| formula | symmetry | case | method | remark | result | experiment |
|---|---|---|---|---|---|---|
| rhombohedral CdHfO3 | #148 | - | HSE06 | - | calculated minimum vertical band gap 4.750 eV | - |
| cubic Si3N4 | - | uniaxial strain ε = +1.6% along [001] | r2SCAN | without LO-TO splitting | highest optical phonon frequency at Γ 972 cm-1 | unstrained Si3N4 (P63/m): highest zone-centre phonon = 1047 cm⁻¹ (Raman) |
| AgCu5Sn2 | Amm2 | - | r2SCAN | - | ΔHf 0.1 eV per atom | - |
| trigonal Pt3Au2 | #164 | - | LDA | doubtful: it includes the strain energy of another functional's geometry | ΔHf 0.1 eV per atom | - |
| BaIn2O4 | P6322 | - | HISS+SOC | - | calculated electronic band gap 3.5 eV | BaIn2O4 (monoclinic, P21/c): band gap = 2.8 eV (powder, diffuse reflectance) |
| tetragonal TiMoGe | #139 | - | PBEsol | - | electronic DOS in a window of about ±0.2 eV centered on the Fermi energy 0.662 states/eV per atom; unscreened plasma energy averaged over polarisation directions 4.344 eV; Drude plasma frequency for light polarized in the basal plane 4.336 eV; unscreened plasma frequency along c 4.359 eV; mean ρ0 × λ over crystal directions 11.93 10⁻¹⁶ Ω m²; basal-plane resistivity scaling figure of merit (ρ0λ) 12.15 10⁻¹⁶ Ω m² | - |
| orthorhombic HfPb2GeO8 | #35 | - | HSE06 | doubtful: it includes the strain energy of another functional's geometry | ΔHf -1.7 eV per atom | - |
| tetragonal Ca2PtH4 | #139 | - | r2SCAN | - | V/N 12 Å³/atom | - |
| tetragonal Li2AlBSe4 | #82 | - | r²SCAN+D4 | - | V/N 20 Å³/atom | - |
| hexagonal Ti5MoN6 | #189 | - | PBEsol | - | frequency of the lowest Γ-point optical mode (negative values denote imaginary frequencies) 225.1 cm-1 | - |
| trigonal ZrSn2O6 | #162 | - | rigid-ion Morse (force field) | - | VRH shear modulus G 121.7 GPa; VRH Young's modulus 308.8 GPa; second-order elastic constant C11 392.9 GPa; second-order elastic constant C12 148.8 GPa; second-order elastic constant C13 165.9 GPa; second-order elastic constant C33 280.4 GPa | - |
| tetragonal PdNi2Al | #123 | under 5 GPa | PBEsol | - | frequency of the lowest Γ-point optical mode (negative values denote imaginary frequencies) 163.3 cm-1 | - |
| orthorhombic ZrGe2 | #63 | - | r2SCAN | - | ΔHf -0.6 eV per atom | - |
| hexagonal Sr2CuGa3 | #187 | - | PBEsol | - | electron-phonon resistivity at 300 K 38 micro-ohm cm | - |
| tetragonal SNF | #114 | under 2 GPa | r²SCAN+D3(BJ) | - | calculated minimum vertical band gap 3.908 eV | - |
| orthorhombic Cs4Au2PSb | #38 | - | PET-MAD-S 1.6 (machine-learned potential) | - | V/N 39 Å³/atom | - |
| Cs2NaLiSe2 | P-4m2 | - | PBEsol | - | frequency of the lowest Γ-point optical mode (negative values denote imaginary frequencies) 47.43 cm-1; average ε∞ 4.370; isotropically averaged refractive index n(λ → ∞) 2.090; birefringence (ne − no) -0.037 | - |
| tetragonal GeS2 | #122 | +1.2% (110) biaxial strain | rev-vdW-DF2 | doubtful: it relaxed to a cell whose proportions differ from the given one's by over 8% | frequency of the lowest Γ-point optical mode (negative values denote imaginary frequencies) 92.37 cm-1 | - |
| hexagonal SrIr3B2 | #191 | - | HSE06 | - | electronic DOS in a window of about ±0.2 eV centered on the Fermi energy 0.124 states/eV per atom; VRH shear modulus G 148.4 GPa; VRH Young's modulus 369.4 GPa; second-order elastic constant C11 435.0 GPa; second-order elastic constant C12 149.3 GPa; second-order elastic constant C13 121.9 GPa | - |
| tetragonal HfZrIr2As2 | #115 | - | PBEsol+U | without LO-TO splitting | highest optical phonon frequency at Γ 244 cm-1 | - |
| tetragonal HfTaIn4 | #123 | - | r2SCAN | - | frequency of the lowest Γ-point optical mode (negative values denote imaginary frequencies) 63.09 cm-1 | - |
| monoclinic MgCdZnO3 | #8 | - | PBEsol | - | V/N 13 Å³/atom | - |
| monoclinic ZrPt2S2Se4 | #8 | - | r²SCAN+D3(BJ) | - | a-axis lattice constant 18.36 Å; unit cell dimension b 3.681 Å; lattice parameter c 5.826 Å; crystal density 7.270 g/cm³; average nearest-neighbor distance ⟨dNN⟩ 2.482 Å; lattice angle β of the conventional cell 91.17 ° | - |
| monoclinic Sr5Te3SSe | #8 | - | PBEsol | - | average ε∞ 5.873; isotropically averaged refractive index n(λ → ∞) 2.423 | - |
| Rh4NiPtAl6 | I4/mmm | - | PBEsol | - | V/N 13 Å³/atom | - |
| monoclinic AgNCO | #11 | +2% biaxial (001) strain at constant perpendicular cell length | rVV10 | - | ΔE vs. the undeformed cell 1.482 meV per atom; mean in-plane normal stress in the tension-positive convention 0.748 GPa | - |
| orthorhombic Rb2Cu2TeSe | #38 | - | MACE-MPA-0 (machine-learned potential) | - | V/N 36 Å³/atom | - |
| hexagonal SrCaNBr | #186 | constrained to the SrCaNI lattice | r2SCAN | - | frequency of the lowest Γ-point optical mode (negative values denote imaginary frequencies) 34.96 cm-1; average ε∞ 4.439; isotropically averaged refractive index n(λ → ∞) 2.107; birefringence (ne − no) -0.050 | - |
| Cd2Sn3O8 | C2/m | at 6 GPa | r2SCAN | - | static dielectric constant κ 9 | - |
| orthorhombic Sc3Al2N5 | #71 | - | PBEsol | - | VRH shear modulus G 162.0 GPa; VRH Young's modulus 392.5 GPa; Poisson's ratio from the Hill-averaged bulk and shear moduli 0.212; longitudinal wave speed cL in a polycrystal 10.18 km s⁻¹; transverse wave speed cT in a polycrystalline solid 6.159 km s⁻¹ | - |
| orthorhombic CsMgAuSe2 | #67 | - | PBEsol | - | static dielectric constant κ 10 | - |
| triclinic In2AlGaTe4 | #1 | - | LDA | - | V/N 29 Å³/atom | - |